We ran PET-OMat-S (machine-learned potential) on InGa3AlP5 in Imm2 and found that its V/N is 21.9 Å^3/atom.
When SrLa$_2$Hg$_3$ in #123 is calculated with r²SCAN+D3(BJ), the V/N is 29.6 Å^3/atom.
When TiRhCu in C2/c is calculated with r²SCAN+SOC, the V/N is 13.8 Å^3/atom.
When B19 TiPd ((100) plane strained biaxially by -1.2%) is calculated with HSE12, the V/N is 15.2 Å^3/atom. When unstrained TiPd (Pm-3m) is measured, the volume is 16.08 Å³/atom (diffraction).
When Co$_2$SiGe$_2$ in #164 is calculated with BLYP, the V/N is 14.3 Å^3/atom.
When ordered Ge$_{0.9}$Si$_{0.1}$ in #82 is calculated with GFN1-xTB (tight binding), the V/N is 24.1 Å^3/atom.
When Ag$_5$Sn in #5 ((100) plane strained biaxially by -3%) is calculated with HSE06, the V/N is 18.1 Å^3/atom.
When Ti$_2$NbSn in #123 is calculated with r²SCAN+D3(BJ)-ATM, the V/N is 18.0 Å^3/atom.
When CaZn$_3$Te$_4$ in #115 is calculated with PET-OMAD-S (machine-learned potential), the V/N is 31.2 Å^3/atom.
When MgTiN$_2$ in #166 ((0001) plane strained biaxially by +3%) is calculated with HSE06, the V/N is 10.2 Å^3/atom.
We ran HSE06+D3(BJ) on Bi2S2Te in C2/m (-1.5% uniaxial strain along [100]) and found that its V/N is 27.1 Å^3/atom.
We ran GGA-PBEsol on VCrB2 in Amm2 (at 10 GPa) and found that its V/N is 8.2 Å^3/atom.